Computed values

Calculations on monoclinic CaCN2 (C2/m) with DFT-PBEsol yield a V/N of 14.3 Å^3/atom. In experiments on CaCN2 (R-3m), the volume is 14.54 Å³/atom (diffraction).
With PET-OMAD-S (machine-learned potential), we obtain for tetragonal Pt3Ga (I4/mcm) a C44 of 83.82 GPa, a Poisson's ratio from the Hill-averaged bulk and shear moduli of 0.368, an aggregate compressional wave velocity VP of 4.079 km/s, a polycrystalline shear wave velocity of 1.866 km/s and a θD from elastic constants of 255.4 K.
Calculations on orthorhombic InAlPAs (Pmm2) with RPBE yield a V/N of 25.5 Å^3/atom.
With r²SCAN+rVV10, we obtain for NaCl-type CaSe (+1% biaxial strain in the (001) plane) a strain-induced change in total energy of 2.013 meV per atom and a direction-averaged in-plane stress σip (positive for tension) of 1.286 GPa.